Computed values

With DFT-r2SCAN, we obtain for CeLi₃P₂ (P3̄m1) a volume per atom of 17.4 Å³/atom. Calculations on H₆LiTa₂ (C2/m) with DFT-r2SCAN yield a volume per atom of 7.6 Å³/atom. Calculations on La₆NP₂S₃ (C2/m) with r2SCAN+rVV10 yield a volume per atom of 24.9 Å³/atom. Calculations on BiMg₃Pd₁₂ (P4/mmm) with DFT-r2SCAN yield a volume per atom of 15.7 Å³/atom. With DFT-r2SCAN, we obtain for fcc holmium a volume per atom of 30.9 Å³/atom. Experimentally, Ho (P63/mmc) has a volume of 31.12 Å³/atom (diffraction). With DFT-r2SCAN, we obtain for AgAlBa₂Zn₂ (Ibam) a volume per atom of 28.8 Å³/atom. Calculations on TiIr6Zn5 (Cmmm) with DFT-r2SCAN yield a volume per atom of 13.7 Å³/atom. With DFT-r2SCAN, we obtain for AsP₂RbZn₄ (P4/mmm) a volume per atom of 21.3 Å³/atom. Calculations on BrCd₂Cl₃ (Pm) with r2SCAN+rVV10 yield a volume per atom of 25.8 Å³/atom. With DFT-r2SCAN, we obtain for CrMo₂W (P4mm) a volume per atom of 14.7 Å³/atom. With r2SCAN+rVV10, we obtain for C14H18Cl2N2 (C2) a volume per atom of 9.4 Å³/atom. In experiments on C14H18Cl2N2 (C2), the volume is 9.82 Å³/atom (100 K, diffraction). With r2SCAN+rVV10, we obtain for C₁₃H₂₁NO₂S₂ (P2₁) a volume per atom of 8.9 Å³/atom. With r2SCAN+rVV10, we obtain for C₁₀H₁₆ClN₂S₄Sb (P1̄) a volume per atom of 11.1 Å³/atom. With DFT-r2SCAN, we obtain for Ca₆NiSr₂ (Fm3̄m) a volume per atom of 41.1 Å³/atom. Calculations on MoCoNi4 (C2/m) with DFT-r2SCAN yield a volume per atom of 11.3 Å³/atom. With DFT-r2SCAN, we obtain for CaGa₉Y₂ (P4/mmm) a volume per atom of 19.3 Å³/atom.